Calculated properties

Within HSE06 hybrid DFT, indium(III) arsenate (InAsO4) [Cmcm] is found to have a volume of 13.3 Å³ per atom.
In the lab, Cd2SnO4 (Pbam) shows a volume of 12.51 Å³/atom (diffraction). Within PET-OMAD-S (machine-learned potential), orthorhombic cadmium orthostannate is found to have a volume of 12.7 Å³ per atom.
Hf4TiS6Se4 [P3m1] was studied in HSE06+D3(BJ), where its volume equals 21.6 Å³ per atom.
Within r2SCAN+SOC, RhIr2 [Immm] is found to have a volume of 14.0 Å³ per atom.